| Crystal | Space group | Case | Theory | Result | expt. |
|---|---|---|---|---|---|
| CaCl2Cs2I2 | I4/mmm | ε_[100] = +3%, uniaxial | r2SCAN | static relative permittivity 6.3 | - |
| CN2Si | Pmn2_1 | - | r²SCAN+D3(BJ) | effective mass of electrons 0.59 mₑ | - |
| L12 Pt3In | Pm-3m | +3.6% uniaxial strain along [001], other dimensions held | WC | average DOS within approximately ±0.2 eV of the Fermi level 0.814 states/eV per atom; average band velocity magnitude at EF 3.663 10⁵ m/s | - |
| CoGaMn2 | F-43m | +0.8% (111) biaxial strain | MS-PBEl | net magnetization 2.00 μB/atom | unstrained CoGaMn2 (F-43m): saturation moment per atom 0.525 μB (5 K, magnetometry) |